First-principles data

BaScPd2Sb2 (P-3m1) by HSE06 (remark: doubtful: it includes the strain energy of another functional's geometry) => formation energy per atom -1.19 eV per atom
chalcopyrite CuBS₂, -1.6% biaxial strain in the (100) plane by PBEsol => average electron effective mass 0.43 m_0
Cd₂ZnS₂Te (P3m1, no. 156), -0.75% uniaxial strain along [1-100] by r²SCAN => cell volume per atom 26.4 Å3/atom
Mg₃ZnHg₂S₄Se₂ (P1, no. 1) by r²SCAN => formation energy per atom -1.02 eV per atom
GeSeTe, free-standing 2D crystal, -1% biaxial strain in its plane by WC => electronic density of states near the Fermi level (within about 0.2 eV) 0.541 states/eV per atom
YRu₃AlSn (P6₃/mmc, no. 194) by LDA => electronic density of states near the Fermi level (within about 0.4 eV) 1.142 states/eV per atom
HfPtGe (P6₃mc, no. 186) by PET-MAD-S 1.6 (machine-learned potential) => formation energy per atom -0.98 eV per atom
C6H2Br2N2O (P212121), at 2 GPa by r²SCAN+D3(BJ) => distance from N to its farthest first-shell neighbor 1.365 Å, volume change -11.15 %
CoAgCu₃ (R3m, no. 160) by PBEsol => cell volume per atom 12.4 Å3/atom
fcc Ir, -1.5% biaxial strain in the (110) plane by PBEsol => electronic density of states near the Fermi level (within about 0.2 eV) 0.870 states/eV per atom, Fermi velocity averaged over the Fermi surface 8.155 10⁵ m/s, energy difference ΔE with respect to the unstrained lattice 17.34 meV atom⁻¹, mean biaxial stress (tension positive) -13.53 GPa
SnPb₄SeTe₄ (I4/mmm, no. 139) by r²SCAN => crystal density 7.620 g/cm³, ⟨d_NN⟩ 3.156 Å, a-axis length 4.565 Å, c lattice constant 32.15 Å, average nearest-neighbor distance at the 6-coordinate Pb site 3.229 Å
MnRu4CuGa2 (P4/mmm) by SCAN => total magnetic moment per atom 0.12 μB/atom
Al₃VO₇ (R3m, no. 160) by PET-MAD-S 1.6 (machine-learned potential) (remark: without LO-TO splitting) => highest-frequency Γ mode without LO–TO splitting 1051 cm-1
Ir3Cu (I4/mmm) by rMS-RPBEl => electronic density of states near the Fermi level (within about 0.2 eV) 0.946 states/eV per atom, Fermi velocity averaged over the Fermi surface 4.120 10⁵ m/s
Ga2PAs (P-4m2) by GFN1-xTB (tight binding) (remark: without LO-TO splitting) => highest-frequency Γ mode without LO–TO splitting 322 cm-1
InGaPAs (Pm) by PBEsol (remark: doubtful: the gap is so narrow that the bands may be inverted) => hole eff. mass (directional harmonic avg.) 0.061 m_0
L12 AgCu₃ (Pm-3m, no. 221), on the lattice of PdCu3 by PBEsol => bulk modulus K 187 GPa
CoMn₂NbO₆ (P1, no. 1) by TM => highest spin magnetic moment among all atomic sites 4.032 μ_B
InAl₂ (I4/mmm, no. 139) by MACE-MPA-0 (machine-learned potential) => lowest optical phonon frequency at Γ (imaginary shown as negative) 41.00 cm-1
zinc blende SrO (F-43m, no. 216) by PBEsol => Hill shear modulus 14.35 GPa, Young's modulus E in the Hill approximation 40.15 GPa, ΔE relative to the B1 phase 184.2 meV atom⁻¹, polycrystalline transverse sound velocity 1.890 km s⁻¹, Debye temperature from elastic constants 229.3 K [expt.: SrO (Fm-3m): Young's modulus 142.3 GPa (300 K, Hill average of single-crystal elastic constants); SrO (rock salt, Fm-3m): shear modulus 58.72 GPa (single crystal, 300 K, Hill average from single-crystal constants, ultrasonic pulse), transverse speed of sound 3.43 km/s (polycrystal), Debye temperature 438.5 K (296 K, from elastic constants, Hill average of single-crystal elastic constants, ultrasonic pulse)]
MnAl₆Pb₂ (P-62m, no. 189) by r²SCAN+SOC => calculated electronic band gap 0.00 eV
monoclinic AlNbO4 (C2/m), +4.5% shear strain between [100] and [010] by HSE06 => ⟨d_NN⟩ 1.854 Å, shortest Nb–neighbor distance in the first coordination shell 1.780 Å, distance from Nb to its farthest first-shell neighbor 2.304 Å
GaSCl (Amm2, no. 38), -0.75% biaxial strain in the (001) plane by HSE06+BSE => binding energy of the first direct exciton 0.885 eV, first bright exciton energy E_X 3.534 eV, real part of the complex refractive index at 589 nm with excitonic effects 2.152
Cs₂PoI₆ (Fm-3m, no. 225), +1.5% biaxial strain in the (110) plane by PET-MAD-S 1.6 (machine-learned potential) => cell volume per atom 48.4 Å3/atom [expt.: unstrained Cs2PoI6 (Fm-3m): volume 45.52 Å³/atom (diffraction)]